First-principles data

HSE predicts that ordered AlP0.4As0.2Sb0.4 [No. 160] (R3m-ordered, unlike-pair fraction 29%) has a lattice parameter a of 4.090 Å, a cell length c of 50.30 Å, a ρ_calc of 3.522 g/cm3 and a mean nearest-neighbour distance of 2.461 Å.

r²SCAN predicts that Ta2MoOs [No. 225] (biaxially strained by +1.5% in the (111) plane) has a lattice parameter a of 6.421 Å, a ρ_calc of 16.27 g/cm3, a mean nearest-neighbour distance of 2.728 Å, a shortest center-to-vertex distance in the Os coordination polyhedron of 2.732 Å, a distance from Os to its farthest first-shell neighbor of 2.797 Å and a strain perpendicular to the (111) plane of -1.267 %.

HSE06+D3 gives AlGaS2Se [Cmc21] (+0.8% biaxial strain in the (010) plane) a lattice parameter a of 3.692 Å, a lattice parameter b of 19.13 Å, a cell length c of 5.967 Å, a ρ_calc of 3.779 g/cm3, a mean nearest-neighbour distance of 2.308 Å and a shortest center-to-vertex distance in the Ga coordination polyhedron of 2.228 Å.

GGA-PBEsol predicts that cobalt oxyfluoride [No. 92] (spin-parallel state) has a lattice parameter a of 4.387 Å, a cell length c of 5.921 Å, a ρ_calc of 5.474 g/cm3 and a mean nearest-neighbour distance of 1.836 Å.

r2SCAN+D3(BJ) gives naphthalene [No. 14] (under 1.5 GPa pressure) a lattice parameter a of 7.462 Å, a lattice parameter b of 5.716 Å, a cell length c of 7.642 Å, a ρ_calc of 1.419 g/cm3, a mean nearest-neighbour distance of 1.118 Å and a shortest center-to-vertex distance in the H coordination polyhedron of 1.081 Å. As measured, C10H8 (P21/c) has a = 5.708, b = 9.068, c = 14.421 Å (single crystal, 173 K, single-crystal X-ray diffraction, on the paper's own axes).

GGA-PBEsol gives Fe2Pt2PdNi2 [No. 12] a lattice parameter a of 8.187 Å, a lattice parameter b of 3.735 Å, a cell length c of 5.911 Å, a ρ_calc of 13.49 g/cm3, a mean nearest-neighbour distance of 2.554 Å and a cell angle beta (conventional cell) of 98.91 degrees.

r²SCAN gives TaW2Al6 [C222] a lattice parameter a of 4.902 Å, a lattice parameter b of 8.446 Å, a cell length c of 6.795 Å, a ρ_calc of 8.388 g/cm3 and a mean nearest-neighbour distance of 2.634 Å.

HSE predicts that orthorhombic inverse perovskite Ca3SiO [No. 62] has a lattice parameter a of 6.655 Å, a lattice parameter b of 9.420 Å, a cell length c of 6.674 Å, a ρ_calc of 2.609 g/cm3, a mean nearest-neighbour distance of 2.513 Å and a shortest center-to-vertex distance in the Si coordination polyhedron of 3.104 Å. In experiments on it, a = 6.666, b = 9.426, c = 6.676 Å (diffraction, on the paper's own axes).

r2SCAN+D3(BJ) predicts that CH7N7O4 [Pc] (at 2 GPa) has a lattice parameter a of 3.250 Å, a lattice parameter b of 7.123 Å, a cell length c of 13.56 Å, a ρ_calc of 1.929 g/cm3, a mean nearest-neighbour distance of 1.115 Å and a shortest center-to-vertex distance in the H coordination polyhedron of 1.007 Å. In the lab, CH7N7O4 (Pc) shows a = 3.599 Å (single crystal, 293 K, single-crystal X-ray diffraction, on the paper's own axes).

GGA-PBEsol predicts that Co4Al3Si [No. 123] has a lattice parameter a of 2.795 Å, a cell length c of 11.31 Å, a ρ_calc of 6.481 g/cm3, a mean nearest-neighbour distance of 2.405 Å, a shortest center-to-vertex distance in the Si coordination polyhedron of 2.362 Å and a distance from Si to its farthest first-shell neighbor of 2.362 Å.

PBE+U predicts that Mn2CuF6 [No. 136] has a lattice parameter a of 4.844 Å and a cell length c of 9.951 Å.

r²SCAN gives Pb7S5Se2 [No. 166] (under 4 GPa pressure) a lattice parameter a of 4.178 Å, a cell length c of 71.59 Å, a ρ_calc of 8.142 g/cm3 and a mean nearest-neighbour distance of 2.947 Å.

GGA-PBEsol gives ordered Hf0.25Zr0.5Ti0.25O2 [No. 21] (biaxially strained by -3% in the (010) plane) a lattice parameter a of 5.390 Å, a lattice parameter b of 10.84 Å, a cell length c of 5.396 Å, a ρ_calc of 5.655 g/cm3, a mean nearest-neighbour distance of 1.970 Å and a shortest center-to-vertex distance in the O coordination polyhedron of 1.916 Å.

r²SCAN predicts that Ti4TaAl5 [P4/mmm] (+1.6% biaxial strain in the (001) plane) has a lattice parameter a of 2.857 Å, a cell length c of 20.14 Å, a ρ_calc of 5.125 g/cm3, a mean nearest-neighbour distance of 2.844 Å, a shortest center-to-vertex distance in the Ta coordination polyhedron of 2.857 Å and a distance from Ta to its farthest first-shell neighbor of 2.884 Å.

r²SCAN gives SrWPO2 [No. 123] (under 4 GPa pressure) a lattice parameter a of 4.005 Å, a cell length c of 4.768 Å, a ρ_calc of 7.263 g/cm3, a mean nearest-neighbour distance of 2.245 Å and a mean distance d_avg of the 4 nearest atoms from the W site of 2.002 Å.

r²SCAN predicts that Cu2HgSiSeTe3 [No. 8] (Cm-ordered, unlike-pair fraction 67%) has a lattice parameter a of 8.561 Å, a lattice parameter b of 8.587 Å, a cell length c of 7.162 Å, a ρ_calc of 6.377 g/cm3 and a mean nearest-neighbour distance of 2.494 Å.

GGA-PBEsol gives PtFe4Ni3 [No. 5] (ε_[100] = +1.5%, uniaxial) a lattice parameter a of 5.144 Å, a lattice parameter b of 10.15 Å, a cell length c of 4.362 Å, a ρ_calc of 10.66 g/cm3, a mean nearest-neighbour distance of 2.461 Å and a shortest center-to-vertex distance in the Pt coordination polyhedron of 2.543 Å.

r2SCAN+D3(BJ) predicts that Pt3TeSe5 [R3] has a lattice parameter a of 6.560 Å, a cell length c of 15.56 Å, a ρ_calc of 9.514 g/cm3 and a mean nearest-neighbour distance of 2.534 Å.

r²SCAN predicts that Rh5Pt4 [No. 139] has a lattice parameter a of 8.209 Å, a cell length c of 3.863 Å, a ρ_calc of 16.52 g/cm3 and a mean nearest-neighbour distance of 2.703 Å.

HSE predicts that ilmenite-type ZnSiO3 [R-3] has a lattice parameter a of 4.749 Å, a cell length c of 13.83 Å, a ρ_calc of 5.218 g/cm3, a mean nearest-neighbour distance of 1.812 Å, a shortest center-to-vertex distance in the Zn coordination polyhedron of 1.981 Å and a distance from Zn to its farthest first-shell neighbor of 1.981 Å. Experiment gives it a = 4.746, c = 13.757 Å (ilmenite) and a density of 5.253 g/cm³ (ilmenite, X-ray density, powder X-ray diffraction).

HSE06+D3 gives C10H8N2 [No. 14] (under 1.5 GPa pressure) a lattice parameter a of 3.748 Å, a lattice parameter b of 9.060 Å, a cell length c of 11.10 Å, a ρ_calc of 1.376 g/cm3, a mean nearest-neighbour distance of 1.161 Å and a shortest center-to-vertex distance in the N coordination polyhedron of 1.168 Å. In experiments on C10H8N2 (P21/c), a = 3.975, b = 9.263, c = 11.591 Å (100 K, diffraction, on the paper's own axes).

r²SCAN gives Pt2ZnGe2 [P-3m1] (at 4 GPa) a lattice parameter a of 4.285 Å, a cell length c of 5.137 Å, a ρ_calc of 12.21 g/cm3, a mean nearest-neighbour distance of 2.524 Å, a shortest center-to-vertex distance in the Pt coordination polyhedron of 2.492 Å and a distance from Pt to its farthest first-shell neighbor of 2.653 Å.

GGA-PBEsol predicts that Pt2FeCo [No. 44] has a lattice parameter a of 2.764 Å, a lattice parameter b of 4.361 Å, a cell length c of 8.811 Å, a ρ_calc of 15.79 g/cm3 and a mean nearest-neighbour distance of 2.459 Å.

HSE06+D3 predicts that carbon dioxide [No. 136] (under 2 GPa pressure) has a lattice parameter a of 4.091 Å, a cell length c of 4.611 Å, a ρ_calc of 1.894 g/cm3, a mean nearest-neighbour distance of 1.161 Å, a shortest center-to-vertex distance in the O coordination polyhedron of 1.161 Å and a distance from O to its farthest first-shell neighbor of 1.161 Å. Experiment gives CO2 (solid, Pa-3) at ambient pressure a density of 1.565 g/cm³ (193 K).